First-principles data

According to AM05, BaFe2Te3 (Cmcm) has an electronic density of states near the Fermi level (within about 0.4 eV) of 0.878 states/eV per atom, a spin polarization around the Fermi energy of -12.92 % and a largest single-site spin moment (m_max) of 2.234 Bohr magnetons. According to MACE-MPA-0 (machine-learned potential), VWO5 (Pmn21) (remark: without LO-TO splitting) has a highest phonon wavenumber at q = 0 (without LO–TO splitting) of 821 1/cm. According to SevenNet-l3i5 (machine-learned potential), ordered Ta0.5Nb0.5Cr2 (F-43m) (-2% biaxial strain in the (001) plane) has a V/N of 13.8 Å³/atom. At the GGA-PBE level, ZnGaAlO4 (Imma) (+2.4% biaxial strain in the (001) plane) shows an electron effective mass m* of 0.28 m0. At the GGA-PBE level, lead metasilicate (Pm-3m) (+1.6% biaxial strain in the (111) plane) shows a hole eff. mass (directional harmonic avg.) of 0.516 m0, an E(ε) − E(0) of 7.726 meV atom⁻¹ and a half-trace of the in-plane stress tensor (compression negative) of 7.533 GPa. According to PBE+D3(BJ), SbVSe4 (P-6m2) (-0.5% uniaxial strain along [11-20]) has an electronic density of states near the Fermi level (within about 0.2 eV) of 0.430 states/eV per atom, a spin polarization around the Fermi energy of -24.45 %, a largest single-site spin moment (m_max) of 0.962 Bohr magnetons, an E(ε) − E(0) of 0.169 meV atom⁻¹ and a uniaxial normal stress (compression negative) of -0.489 GPa. According to HSE, LiMn2O3 (C2/c) (remark: not the ground state) has a net magnetization of 1.50 μB/atom. At the SevenNet-0 (machine-learned potential) level, Zr2N2O (I4/mmm) shows a ΔHf of -2.03 eV per atom. According to PET-MAD-S 1.6 (machine-learned potential), VW3 (Cmmm) has a V/N of 15.4 Å³/atom. At the MACE-MPA-0 (machine-learned potential) level, ordered Ga0.4Al0.6Sb0.8As0.2 (Imm2) shows a minimum optical phonon frequency ω_min at the Γ point (imaginary modes negative) of 49.57 1/cm. According to vdW-DF-cx, CaBSiN (P4/nmm) (remark: doubtful: it includes the strain energy of another functional's geometry) has a ΔHf of -0.68 eV per atom. According to GGA-PBE, ordered K0.5Li0.5TaO3 (Pmm2) has a V/N of 12.9 Å³/atom. According to SCAN, AgPbAlAs2 (Pmmm) has an electronic density of states near the Fermi level (within about 0.2 eV) of 0.347 states/eV per atom. At the PET-MAD-S 1.6 (machine-learned potential) level, SiC (Ama2) shows a V/N of 11.2 Å³/atom. In the lab, SiC (R3m) shows a volume of 10.35 Å³/atom (diffraction). At the GGA-PBE level, LiF2H (R-3m) (+1% biaxial strain in the (0001) plane) shows a unit-cell edge length a of 3.061 Å, a unit cell dimension c of 13.22 Å, a crystal density of 2.134 g/cc, an average nearest-neighbor distance of 1.376 Å, a minimum first-shell distance around Li of 2.058 Å and a longest Li–neighbour distance in the first coordination sphere of 2.058 Å. Experimentally, unstrained LiF2H (CsCl2I type, R-3m) has a = 3.003, c = 13.186 Å. Experimentally, unstrained LiF2H (R-3m) has a density of 2.22 g/cm³. According to AM05, LaZn2 (Imma) (+0.8% biaxial strain in the (001) plane) has an electronic density of states near the Fermi level (within about 0.2 eV) of 0.813 states/eV per atom. According to HSE, ordered W0.5Mo0.5VO5 (P-4) (+2% uniaxial strain along [100], other dimensions held) has a largest single-site spin moment (m_max) of 1.020 Bohr magnetons. At the PBE0 level, ordered Ge0.25Si0.75 (P3m1) (+2.4% biaxial strain in the (0001) plane) (remark: doubtful: the step to a band edge, which was taken from another method's bands, may not hold here) shows a calculated bandgap of 1.59 eV. According to PET-MAD-S 1.6 (machine-learned potential), In6Se7 (P21/m) (at 2 GPa) has a V/N of 25.1 Å³/atom. As measured, In6Se7 (P21) at ambient pressure has a volume of 25.55 Å³/atom (diffraction). At the WC level, a two-dimensional crystal of gold(I) bromide (+1.5% uniaxial strain in its plane, at right angles to a shortest lattice vector) shows a calculated minimum vertical band gap of 1.939 eV. At the r²SCAN level, cobalt hexafluorozirconate (Fm-3m) (on the lattice of CrZrF6) shows a net magnetization of 0.38 μB/atom. According to PBE+D3(BJ), ordered In0.5Ga0.25Al0.25Sb (P-4m2) (remark: without LO-TO splitting) has a highest phonon wavenumber at q = 0 (without LO–TO splitting) of 312 1/cm. According to LDA, YAg4In (F-43m) (-1.5% biaxial strain in the (001) plane, other dimensions held) has an average nearest-neighbor distance of 2.819 Å, a minimum first-shell distance around Ag of 2.661 Å and a longest Ag–neighbour distance in the first coordination sphere of 2.690 Å. According to LDA, MnBi (P63/mmc) has an electronic density of states near the Fermi level (within about 0.2 eV) of 0.636 states/eV per atom, a Fermi velocity averaged over the Fermi surface of 4.522 10⁵ m/s, a spin polarization around the Fermi energy of -10.50 % and a largest single-site spin moment (m_max) of 3.249 Bohr magnetons. As measured, MnBi (P63/mmc) has an ordered moment of 4 μB (low-temperature phase, NiAs type, for Mn, 10 K, neutron diffraction). According to GGA-PBE, YLiOSe (P3m1) has a minimum optical phonon frequency ω_min at the Γ point (imaginary modes negative) of 88.78 1/cm, an average electronic part of the relative permittivity of 4.974 and a long-wavelength index of refraction (isotropic average) of 2.230. At the GGA-PBEsol level, Ca2BVO6 (R3) shows a crystal density of 3.475 g/cc, an average nearest-neighbor distance of 1.690 Å, a unit-cell edge length a of 5.111 Å, a unit cell dimension c of 15.08 Å and an average nearest-neighbor distance at the 6-coordinate Ca site of 2.336 Å. At the GGA-PBEsol level, ordered Cd0.5Zn0.5S0.75Se0.25 (P3m1) (+1.5% biaxial strain in the (0001) plane) shows a unit-cell edge length a of 4.055 Å, a unit cell dimension c of 13.03 Å, a crystal density of 4.750 g/cc, an average nearest-neighbor distance of 2.433 Å, a minimum first-shell distance around Zn of 2.314 Å and a longest Zn–neighbour distance in the first coordination sphere of 2.466 Å. According to SevenNet-0 (machine-learned potential), GaLuO3 (R-3) has a V/N of 11.8 Å³/atom. According to PW91, nickel monosilicide (Pmmn) (+3.6% biaxial strain in the (001) plane) has a V/N of 12.4 Å³/atom. As measured, unstrained NiSi (Pnma) has a volume of 12.15 Å³/atom (diffraction). At the r²SCAN level, Bi4PO4I (C2/m) shows a V/N of 20.1 Å³/atom. At the GGA-PBEsol level, CuSiSb2 (P4/mmm) (at 2 GPa) shows a calculated bandgap of 0.00 eV. At the GW (G₀W₀@PBE) level, wurtzite boron nitride shows a calculated minimum vertical band gap of 10.22 eV. When BN (hexagonal (layered), P63/mmc) is measured, the smallest direct gap is 6.42 eV (film, 300 K, photocurrent excitation spectroscopy).